Simulation summary

DFT-r2SCAN run on chalcopyrite GaLiSe2 finished: κ_lat along the a axis at room temperature from the phonon Boltzmann equation in r2SCAN = 9.23 W m-1 K-1, r2SCAN lattice thermal conductivity κ_L in the b direction at room temperature from the phonon Boltzmann equation = 9.23 W m-1 K-1, κ_ph ∥ c (300 K, BTE, r2SCAN) = 13.46 W m-1 K-1, r2SCAN BTE mean free path Λ_50 at 50% thermal conductivity accumulation at room temperature = 143.1 nm, Tr(κ_L)/3 of the isotopically pure material at room temperature (BTE, r2SCAN functional) = 11.06 W m-1 K-1, 4-phonon to total scattering rate ratio for heat-carrying modes (phonon BTE, r2SCAN, 300 K) = 13.2 %
DFT-r2SCAN run on O5Pb3Ti (P21) finished: κ_lat along the a axis at room temperature from the phonon Boltzmann equation in r2SCAN = 1.15 W m-1 K-1, r2SCAN lattice thermal conductivity κ_L in the b direction at room temperature from the phonon Boltzmann equation = 0.88 W m-1 K-1, κ_ph ∥ c (300 K, BTE, r2SCAN) = 1.19 W m-1 K-1, r2SCAN BTE mean free path Λ_50 at 50% thermal conductivity accumulation at room temperature = 17.6 nm, Tr(κ_L)/3 of the isotopically pure material at room temperature (BTE, r2SCAN functional) = 1.08 W m-1 K-1, 4-phonon to total scattering rate ratio for heat-carrying modes (phonon BTE, r2SCAN, 300 K) = 14.7 %
DFT-r2SCAN run on InMg2N4P (Pmn21) finished: κ_lat along the a axis at room temperature from the phonon Boltzmann equation in r2SCAN = 33.28 W m-1 K-1, r2SCAN lattice thermal conductivity κ_L in the b direction at room temperature from the phonon Boltzmann equation = 25.18 W m-1 K-1, κ_ph ∥ c (300 K, BTE, r2SCAN) = 32.00 W m-1 K-1, r2SCAN BTE mean free path Λ_50 at 50% thermal conductivity accumulation at room temperature = 356.3 nm, Tr(κ_L)/3 of the isotopically pure material at room temperature (BTE, r2SCAN functional) = 30.72 W m-1 K-1, 4-phonon to total scattering rate ratio for heat-carrying modes (phonon BTE, r2SCAN, 300 K) = 2.1 %
DFT-r2SCAN run on RuGa2 (Fddd) finished: κ_lat along the a axis at room temperature from the phonon Boltzmann equation in r2SCAN = 6.28 W m-1 K-1, r2SCAN lattice thermal conductivity κ_L in the b direction at room temperature from the phonon Boltzmann equation = 5.96 W m-1 K-1, κ_ph ∥ c (300 K, BTE, r2SCAN) = 10.39 W m-1 K-1, r2SCAN BTE mean free path Λ_50 at 50% thermal conductivity accumulation at room temperature = 20.5 nm, Tr(κ_L)/3 of the isotopically pure material at room temperature (BTE, r2SCAN functional) = 7.76 W m-1 K-1, 4-phonon to total scattering rate ratio for heat-carrying modes (phonon BTE, r2SCAN, 300 K) = 7.6 % [measured: thermal conductivity = 7 W/(m K) (polycrystal, 95% dense, 295 K, laser flash)]
DFT-r2SCAN run on sphalerite TeZn finished: κ_lat along the a axis at room temperature from the phonon Boltzmann equation in r2SCAN = 18.97 W m-1 K-1, r2SCAN lattice thermal conductivity κ_L in the b direction at room temperature from the phonon Boltzmann equation = 18.97 W m-1 K-1, κ_ph ∥ c (300 K, BTE, r2SCAN) = 18.97 W m-1 K-1, r2SCAN BTE mean free path Λ_50 at 50% thermal conductivity accumulation at room temperature = 459.8 nm, Tr(κ_L)/3 of the isotopically pure material at room temperature (BTE, r2SCAN functional) = 19.78 W m-1 K-1, 4-phonon to total scattering rate ratio for heat-carrying modes (phonon BTE, r2SCAN, 300 K) = 23.0 % [measured: thermal conductivity = 0.18 W/(cm K) (300 K, lattice part), thermal conductivity = 0.18 W/(cm K) (cubic, 300 K)]
DFT-r2SCAN run on cubic antiperovskite Ca3NSb finished: κ_lat along the a axis at room temperature from the phonon Boltzmann equation in r2SCAN = 6.62 W m-1 K-1, r2SCAN lattice thermal conductivity κ_L in the b direction at room temperature from the phonon Boltzmann equation = 6.62 W m-1 K-1, κ_ph ∥ c (300 K, BTE, r2SCAN) = 6.62 W m-1 K-1, r2SCAN BTE mean free path Λ_50 at 50% thermal conductivity accumulation at room temperature = 12.4 nm, Tr(κ_L)/3 of the isotopically pure material at room temperature (BTE, r2SCAN functional) = 6.72 W m-1 K-1, 4-phonon to total scattering rate ratio for heat-carrying modes (phonon BTE, r2SCAN, 300 K) = 12.1 %
DFT-r2SCAN run on Cd2P2O7 (P-1) finished: κ_lat along the a axis at room temperature from the phonon Boltzmann equation in r2SCAN = 2.17 W m-1 K-1, r2SCAN lattice thermal conductivity κ_L in the b direction at room temperature from the phonon Boltzmann equation = 1.51 W m-1 K-1, κ_ph ∥ c (300 K, BTE, r2SCAN) = 1.64 W m-1 K-1, r2SCAN BTE mean free path Λ_50 at 50% thermal conductivity accumulation at room temperature = 10.0 nm, Tr(κ_L)/3 of the isotopically pure material at room temperature (BTE, r2SCAN functional) = 1.77 W m-1 K-1, 4-phonon to total scattering rate ratio for heat-carrying modes (phonon BTE, r2SCAN, 300 K) = 15.0 %
r2SCAN+rVV10 run on In2Te6Zn3 (R3) finished: κ_lat along the a axis at room temperature from the phonon Boltzmann equation in r2SCAN = 3.39 W m-1 K-1, r2SCAN lattice thermal conductivity κ_L in the b direction at room temperature from the phonon Boltzmann equation = 3.39 W m-1 K-1, κ_ph ∥ c (300 K, BTE, r2SCAN) = 3.19 W m-1 K-1, r2SCAN BTE mean free path Λ_50 at 50% thermal conductivity accumulation at room temperature = 97.3 nm, Tr(κ_L)/3 of the isotopically pure material at room temperature (BTE, r2SCAN functional) = 3.36 W m-1 K-1, 4-phonon to total scattering rate ratio for heat-carrying modes (phonon BTE, r2SCAN, 300 K) = 10.2 %
r2SCAN+rVV10 run on Er2GaSe (Cmcm) (remark: without scattering by electrons; metallic, and in good metals electrons carry most of the heat; the lattice part leaves out scattering by electrons, so may be too high) finished: κ_lat along the a axis at room temperature from the phonon Boltzmann equation in r2SCAN = 10.08 W m-1 K-1, r2SCAN lattice thermal conductivity κ_L in the b direction at room temperature from the phonon Boltzmann equation = 6.14 W m-1 K-1, κ_ph ∥ c (300 K, BTE, r2SCAN) = 10.32 W m-1 K-1, Tr(κ_L)/3 of the isotopically pure material at room temperature (BTE, r2SCAN functional) = 8.97 W m-1 K-1, κ_L along the highest-κ direction at room temperature (r2SCAN, BTE) = 10.32 W m-1 K-1
r2SCAN+rVV10 run on Ga4HgSb4Te (R3m) finished: κ_lat along the a axis at room temperature from the phonon Boltzmann equation in r2SCAN = 4.17 W m-1 K-1, r2SCAN lattice thermal conductivity κ_L in the b direction at room temperature from the phonon Boltzmann equation = 4.17 W m-1 K-1, κ_ph ∥ c (300 K, BTE, r2SCAN) = 1.02 W m-1 K-1, r2SCAN BTE mean free path Λ_50 at 50% thermal conductivity accumulation at room temperature = 24.1 nm, Tr(κ_L)/3 of the isotopically pure material at room temperature (BTE, r2SCAN functional) = 3.17 W m-1 K-1, 4-phonon to total scattering rate ratio for heat-carrying modes (phonon BTE, r2SCAN, 300 K) = 25.0 %
DFT-r2SCAN run on rock-salt MgSe (Fm-3m) finished: κ_lat along the a axis at room temperature from the phonon Boltzmann equation in r2SCAN = 10.69 W m-1 K-1, r2SCAN lattice thermal conductivity κ_L in the b direction at room temperature from the phonon Boltzmann equation = 10.69 W m-1 K-1, κ_ph ∥ c (300 K, BTE, r2SCAN) = 10.69 W m-1 K-1, r2SCAN BTE mean free path Λ_50 at 50% thermal conductivity accumulation at room temperature = 85.4 nm, Tr(κ_L)/3 of the isotopically pure material at room temperature (BTE, r2SCAN functional) = 11.05 W m-1 K-1, 4-phonon to total scattering rate ratio for heat-carrying modes (phonon BTE, r2SCAN, 300 K) = 20.8 %
DFT-r2SCAN run on ordered In0.5Ga0.5N (P3m1) finished: κ_lat along the a axis at room temperature from the phonon Boltzmann equation in r2SCAN = 82.96 W m-1 K-1, r2SCAN lattice thermal conductivity κ_L in the b direction at room temperature from the phonon Boltzmann equation = 82.96 W m-1 K-1, κ_ph ∥ c (300 K, BTE, r2SCAN) = 64.69 W m-1 K-1, r2SCAN BTE mean free path Λ_50 at 50% thermal conductivity accumulation at room temperature = 213.9 nm, Tr(κ_L)/3 of the isotopically pure material at room temperature (BTE, r2SCAN functional) = 80.28 W m-1 K-1, 4-phonon to total scattering rate ratio for heat-carrying modes (phonon BTE, r2SCAN, 300 K) = 6.0 %
DFT-r2SCAN run on LuMn2O5 (Pbam) (remark: without scattering by spins) finished: κ_lat along the a axis at room temperature from the phonon Boltzmann equation in r2SCAN = 5.80 W m-1 K-1, r2SCAN lattice thermal conductivity κ_L in the b direction at room temperature from the phonon Boltzmann equation = 7.87 W m-1 K-1, κ_ph ∥ c (300 K, BTE, r2SCAN) = 9.66 W m-1 K-1, Tr(κ_L)/3 of the isotopically pure material at room temperature (BTE, r2SCAN functional) = 7.82 W m-1 K-1, κ_L along the highest-κ direction at room temperature (r2SCAN, BTE) = 9.66 W m-1 K-1
DFT-r2SCAN run on Al2GaN3 (Cm) finished: κ_lat along the a axis at room temperature from the phonon Boltzmann equation in r2SCAN = 110.31 W m-1 K-1, r2SCAN lattice thermal conductivity κ_L in the b direction at room temperature from the phonon Boltzmann equation = 156.10 W m-1 K-1, κ_ph ∥ c (300 K, BTE, r2SCAN) = 116.50 W m-1 K-1, r2SCAN BTE mean free path Λ_50 at 50% thermal conductivity accumulation at room temperature = 623.6 nm, Tr(κ_L)/3 of the isotopically pure material at room temperature (BTE, r2SCAN functional) = 134.65 W m-1 K-1, 4-phonon to total scattering rate ratio for heat-carrying modes (phonon BTE, r2SCAN, 300 K) = 2.0 %
DFT-r2SCAN run on In5Sb3SnTe (P1) (remark: without scattering by electrons) finished: κ_lat along the a axis at room temperature from the phonon Boltzmann equation in r2SCAN = 5.86 W m-1 K-1, r2SCAN lattice thermal conductivity κ_L in the b direction at room temperature from the phonon Boltzmann equation = 5.93 W m-1 K-1, κ_ph ∥ c (300 K, BTE, r2SCAN) = 5.85 W m-1 K-1, Tr(κ_L)/3 of the isotopically pure material at room temperature (BTE, r2SCAN functional) = 5.94 W m-1 K-1, κ_L along the highest-κ direction at room temperature (r2SCAN, BTE) = 5.99 W m-1 K-1
r2SCAN+rVV10 run on chalcopyrite GeMgP2 finished: κ_lat along the a axis at room temperature from the phonon Boltzmann equation in r2SCAN = 21.69 W m-1 K-1, r2SCAN lattice thermal conductivity κ_L in the b direction at room temperature from the phonon Boltzmann equation = 21.69 W m-1 K-1, κ_ph ∥ c (300 K, BTE, r2SCAN) = 24.85 W m-1 K-1, r2SCAN BTE mean free path Λ_50 at 50% thermal conductivity accumulation at room temperature = 186.1 nm, Tr(κ_L)/3 of the isotopically pure material at room temperature (BTE, r2SCAN functional) = 23.94 W m-1 K-1, 4-phonon to total scattering rate ratio for heat-carrying modes (phonon BTE, r2SCAN, 300 K) = 6.9 %
r2SCAN+rVV10 run on Cu2Se2SnTe2Zn (C2) (remark: without scattering by electrons) finished: κ_lat along the a axis at room temperature from the phonon Boltzmann equation in r2SCAN = 6.80 W m-1 K-1, r2SCAN lattice thermal conductivity κ_L in the b direction at room temperature from the phonon Boltzmann equation = 7.09 W m-1 K-1, κ_ph ∥ c (300 K, BTE, r2SCAN) = 7.21 W m-1 K-1, Tr(κ_L)/3 of the isotopically pure material at room temperature (BTE, r2SCAN functional) = 7.05 W m-1 K-1, κ_L along the highest-κ direction at room temperature (r2SCAN, BTE) = 7.25 W m-1 K-1
r2SCAN+rVV10 run on ordered CdSn0.5Ge0.5P2 (I-4) finished: κ_lat along the a axis at room temperature from the phonon Boltzmann equation in r2SCAN = 13.70 W m-1 K-1, r2SCAN lattice thermal conductivity κ_L in the b direction at room temperature from the phonon Boltzmann equation = 13.70 W m-1 K-1, κ_ph ∥ c (300 K, BTE, r2SCAN) = 12.33 W m-1 K-1, r2SCAN BTE mean free path Λ_50 at 50% thermal conductivity accumulation at room temperature = 308.1 nm, Tr(κ_L)/3 of the isotopically pure material at room temperature (BTE, r2SCAN functional) = 13.83 W m-1 K-1, 4-phonon to total scattering rate ratio for heat-carrying modes (phonon BTE, r2SCAN, 300 K) = 16.2 %
r2SCAN+rVV10 run on Cd2MgSe3 (Imm2) finished: κ_lat along the a axis at room temperature from the phonon Boltzmann equation in r2SCAN = 5.72 W m-1 K-1, r2SCAN lattice thermal conductivity κ_L in the b direction at room temperature from the phonon Boltzmann equation = 4.34 W m-1 K-1, κ_ph ∥ c (300 K, BTE, r2SCAN) = 4.88 W m-1 K-1, r2SCAN BTE mean free path Λ_50 at 50% thermal conductivity accumulation at room temperature = 128.4 nm, Tr(κ_L)/3 of the isotopically pure material at room temperature (BTE, r2SCAN functional) = 5.08 W m-1 K-1, 4-phonon to total scattering rate ratio for heat-carrying modes (phonon BTE, r2SCAN, 300 K) = 21.7 %
DFT-r2SCAN run on beta-HfMo2O8 finished: κ_lat along the a axis at room temperature from the phonon Boltzmann equation in r2SCAN = 2.44 W m-1 K-1, r2SCAN lattice thermal conductivity κ_L in the b direction at room temperature from the phonon Boltzmann equation = 1.95 W m-1 K-1, κ_ph ∥ c (300 K, BTE, r2SCAN) = 2.61 W m-1 K-1, r2SCAN BTE mean free path Λ_50 at 50% thermal conductivity accumulation at room temperature = 13.1 nm, Tr(κ_L)/3 of the isotopically pure material at room temperature (BTE, r2SCAN functional) = 2.45 W m-1 K-1, 4-phonon to total scattering rate ratio for heat-carrying modes (phonon BTE, r2SCAN, 300 K) = 19.3 %
DFT-r2SCAN run on Mg2N2Sr (P-3m1) finished: κ_lat along the a axis at room temperature from the phonon Boltzmann equation in r2SCAN = 12.08 W m-1 K-1, r2SCAN lattice thermal conductivity κ_L in the b direction at room temperature from the phonon Boltzmann equation = 12.08 W m-1 K-1, κ_ph ∥ c (300 K, BTE, r2SCAN) = 7.98 W m-1 K-1, r2SCAN BTE mean free path Λ_50 at 50% thermal conductivity accumulation at room temperature = 45.2 nm, Tr(κ_L)/3 of the isotopically pure material at room temperature (BTE, r2SCAN functional) = 10.89 W m-1 K-1, 4-phonon to total scattering rate ratio for heat-carrying modes (phonon BTE, r2SCAN, 300 K) = 6.4 %
DFT-r2SCAN run on GdAgTe2 (P-421m) (remark: without scattering by spins) finished: κ_lat along the a axis at room temperature from the phonon Boltzmann equation in r2SCAN = 0.97 W m-1 K-1, r2SCAN lattice thermal conductivity κ_L in the b direction at room temperature from the phonon Boltzmann equation = 0.97 W m-1 K-1, κ_ph ∥ c (300 K, BTE, r2SCAN) = 0.99 W m-1 K-1, Tr(κ_L)/3 of the isotopically pure material at room temperature (BTE, r2SCAN functional) = 0.98 W m-1 K-1, κ_L along the highest-κ direction at room temperature (r2SCAN, BTE) = 0.99 W m-1 K-1
r2SCAN+rVV10 run on Ag2ZnSnTe4 (I-4) finished: κ_lat along the a axis at room temperature from the phonon Boltzmann equation in r2SCAN = 1.48 W m-1 K-1, r2SCAN lattice thermal conductivity κ_L in the b direction at room temperature from the phonon Boltzmann equation = 1.48 W m-1 K-1, κ_ph ∥ c (300 K, BTE, r2SCAN) = 1.41 W m-1 K-1, r2SCAN BTE mean free path Λ_50 at 50% thermal conductivity accumulation at room temperature = 63.4 nm, Tr(κ_L)/3 of the isotopically pure material at room temperature (BTE, r2SCAN functional) = 1.46 W m-1 K-1, 4-phonon to total scattering rate ratio for heat-carrying modes (phonon BTE, r2SCAN, 300 K) = 29.6 %
DFT-r2SCAN run on Br12NiSc7 (R-3) (remark: without scattering by spins) finished: κ_lat along the a axis at room temperature from the phonon Boltzmann equation in r2SCAN = 1.05 W m-1 K-1, r2SCAN lattice thermal conductivity κ_L in the b direction at room temperature from the phonon Boltzmann equation = 1.05 W m-1 K-1, κ_ph ∥ c (300 K, BTE, r2SCAN) = 1.37 W m-1 K-1, Tr(κ_L)/3 of the isotopically pure material at room temperature (BTE, r2SCAN functional) = 1.16 W m-1 K-1, κ_L along the highest-κ direction at room temperature (r2SCAN, BTE) = 1.37 W m-1 K-1